DFT results

formula; space group; case; theory; volume [Å³/atom]; observed
TiO₂; P3₂21; -; PBEsol; 19.7; TiO2 (P42/mnm): volume 10.41 Å³/atom (diffraction)
Mg₂Zn₂S₃Te; Amm2; at a pressure of 3 GPa; PBEsol; 22.0; -
PtPdNi₂Si₂; P4mm; uniaxial strain ∥ [001]: +1.6%; LDA; 12.3; -
Li₂H₄O₂BrI; Pmm2; -; r2SCAN; 14.2; -